{"compound": "rock-salt InN", "space_group": "Fm-3m", "method": "PBE+rVV10L", "density of states within about 0.4 eV of the Fermi level [states/eV per atom]": 0.035}
{"compound": "cubic perovskite SnSrO3", "system": "pressure: 8 GPa", "experimental value": "SnSrO3 (Pnma) at ambient pressure: volume = 13.07 Å³/atom (diffraction)", "method": "PET-OMat-S (machine-learned potential)", "volume [Å³ per atom]": 13.2}
{"compound": "HgTi2O2", "space_group": "P4mm", "method": "PBE", "density [g/cm³]": 6.048, "mean distance to the nearest neighbour [Å]": 2.163, "lattice constant a [Å]": 3.917, "mean distance from the O site to its 4 nearest neighbours [Å]": 2.015}
{"compound": "Pd4ZrCaP4", "space_group": "C2/m", "system": "-0.5% (100) biaxial strain", "method": "r2SCAN", "density of states within about 0.2 eV of the Fermi level [states/eV per atom]": 0.308, "energy relative to the unstrained cell [meV/atom]": 0.375, "mean in-plane stress, positive in tension [GPa]": -0.690}